CoPd2 (#63), up-down-up-down spin configuration by OFR2 -> magnetic moment per atom 0.0 Bohr magnetons per atom
In3CuAl3Ge2 (P-62m) by hybrid DFT (HSE06) -> B_0 66 GPa
W3MoS8 (Imm2), -2% biaxial strain in the (010) plane by GFN1-xTB (tight binding) (remark: doubtful: it relaxed to a cell whose proportions differ from the given one's by over 8%) -> calculated E_g^dir 1.732 eV [experiment: Mo0.25W0.75S2 (alloy, P63/mmc): band gap = 2.27 eV (1 layer, 300 K, scanning tunnelling spectroscopy)]
Sr2Ca2Bi2Se (#139) by DFT (PBEsol) -> electron effective mass m* 0.05 m_e
H2CdF4 (#12), in the H2HgF4 lattice by HSE06+D3(BJ) -> calculated band gap 6.3 eV
HfSTe (#39), shear strain of +2.25% between the [001] and [010] directions by r2SCAN+D3(BJ) -> calculated band gap 0.0 eV
Ti2Mo5Co (#47) by PET-OMat-S (machine-learned potential) -> Voigt–Reuss–Hill shear modulus 71.44 GPa, E_VRH 192.2 GPa, Poisson's ratio ν_H in the Hill approximation 0.345, longitudinal wave velocity of the polycrystalline aggregate 5.897 km/s, isotropic aggregate V_S 2.868 km/s, Debye temperature derived from elastic moduli 387.6 K
SrZn2O3 (#71) by hybrid DFT (HSE06) -> isotropic aggregate V_S 3.172 km/s, Debye temperature derived from elastic moduli 456.1 K
TaNb3C4 (#221) by DFT (PBEsol) -> calculated band gap 0.0 eV
NbMoWPt2Si6 (#1), P1 ordered phase, 0% dissimilar pairs by r2SCAN+SOC (remark: doubtful: the average over energy may be far from the value at the Fermi level itself, and can even change the other way) -> electronic DOS in a window of about ±0.4 eV centered on the Fermi energy 0.442 states/eV per atom
Sr2ScTaO6 (P4/mmm), +1% uniaxial strain along [001] by DFT (r2SCAN) -> E_strain 1.006 meV/atom, σ (uniaxial, tension positive) 2.688 GPa
TiNbGaC (P-6m2) by hybrid DFT (HSE06) -> electronic DOS in a window of about ±0.2 eV centered on the Fermi energy 0.243 states/eV per atom, Voigt–Reuss–Hill shear modulus 121.3 GPa, E_VRH 296.6 GPa, C11 344.1 GPa, C12 108.2 GPa, C13 102.3 GPa
Mo2Se3Te (P-1), P-1 order with 41% unlike pairs by r2SCAN+D3(BJ) -> volumetric mass density 6.883 g cm⁻³, mean nearest-neighbour (NN) spacing 2.561 Å, lattice parameter a 6.627 Å, unit-cell edge length b 6.936 Å, cell parameter along the c axis 7.406 Å
Sn3Si (#122) by rVV10 (remark: doubtful: it includes the strain energy of another functional's geometry) -> enthalpy of formation 0.2 eV atom⁻¹
Cs3NaNb4O12 (Im-3m) by SevenNet-0 (machine-learned potential) -> V/N 14 A^3/atom
Cs4CrSnBr12 (#166) by hybrid DFT (HSE06) -> magnetic moment per atom 0.1 Bohr magnetons per atom
Cs2LiInCl6 (Fm-3m) by DFT (r2SCAN) -> Poisson's ratio ν_H in the Hill approximation 0.267, longitudinal wave velocity of the polycrystalline aggregate 3.463 km/s, isotropic aggregate V_S 1.953 km/s, Debye temperature derived from elastic moduli 214.1 K
ZnS (Cmcm) by rVV10 -> calculated E_g^dir 1.761 eV [experiment: ZnS (zincblende, F-43m): band gap = 3.66 eV (300 K, direct)]
Hf4ZrTiN4O6 (#8) by GLLB-SC -> calculated E_g^dir 3.994 eV
C4H6N2O4 (#2), at a pressure of 3 GPa by r2SCAN+D3(BJ) -> V/N 8 A^3/atom [experiment: C4H6N2O4 (P-1) at ambient pressure: volume = 9.08 Å³/atom (150 K, diffraction)]
Mo4ZrSTe9 (#8) by hybrid DFT (HSE06) (remark: doubtful: it includes the strain energy of another functional's geometry) -> enthalpy of formation -0.4 eV atom⁻¹
HfPtMn (#107) by HISS -> electronic DOS in a window of about ±0.4 eV centered on the Fermi energy 0.437 states/eV per atom, max. atomic spin moment m_s 4.322 μB
ZrNbCN (#51), +1% (001) biaxial strain, out-of-plane dimension fixed by HISS -> calculated band gap 0.0 eV
Ag3Cd2BiO6 (#12) by MACE-MPA-0 (machine-learned potential) -> lowest ω_opt(Γ) (< 0 if imaginary) 33.18 cm^-1